Simulation summary

With MS0, we obtain for In4SbAs3Sn4S4 (R3m) a calculated electronic band gap of 0.00 eV.
With GGA-PBEsol, we obtain for LuSbO3 (R3m, No. 160) (remark: doubtful) a hole effective mass mh* harmonically averaged over directions of 2.092 m0.
With optB86b-vdW, we obtain for NiCrSb2 (P63/mmc) (on the lattice of NiWSb2) a net spin moment of 0.69 μB/atom.
With HSE, we obtain for Ta5W4Al (P4/mmm, No. 123) a lowest zone-center optical phonon frequency (negative if imaginary) of 44.85 cm⁻¹.
Calculations on Sr2YScAg4Zn4 (C2/m, No. 12) with r²SCAN yield a N(E) within ~0.4 eV of EF of 0.713 states/eV per atom.
Calculations on Sc5Pt4Li (P4/mmm) with r2SCAN+rVV10 yield a N(E) within ~0.2 eV of EF of 0.607 states/eV per atom.
Calculations on YCr3Ni2 (P6/mmm, No. 191) with PET-OMat-S (machine-learned potential) yield a C44 of 61.93 GPa, a Poisson's ratio from the Hill-averaged bulk and shear moduli of 0.292, a polycrystalline longitudinal elastic wave velocity vl of 4.936 km s⁻¹, a polycrystalline shear wave velocity of 2.676 km s⁻¹ and a Debye temperature ΘD from the average sound velocity of 365.5 K.
Calculations on CsCl-type LaIn (Pm-3m) with GGA-PBEsol yield an average volume per atom of 29.5 Å³/atom.
With PET-OMat-S (machine-learned potential), we obtain for RbTlZn2P2 (P-3m1) a lowest zone-center optical phonon frequency (negative if imaginary) of 29.85 cm⁻¹.
With GGA-PBEsol, we obtain for Sr2Au3Ag4 (Fmmm, No. 69) (-0.75% uniaxial strain along [001]) a N(E) within ~0.2 eV of EF of 0.330 states/eV per atom, a strain energy of 0.334 meV atom⁻¹ and a uniaxial normal stress (compression negative) of -0.783 GPa.
With HSE, we obtain for Nb2MoPt (P4/mmm, No. 123) (remark: doubtful: it includes the strain energy of another functional's geometry) a ΔEf of -0.39 eV atom⁻¹.
Measurements on unstrained TiCo3 (Pm-3m) find a volume of 11.38 Å³/atom (diffraction). Calculations on L12 TiCo3 (Pm-3m, No. 221) (-3% biaxial strain in the (110) plane) with DFT-LDA yield an average volume per atom of 10.2 Å³/atom.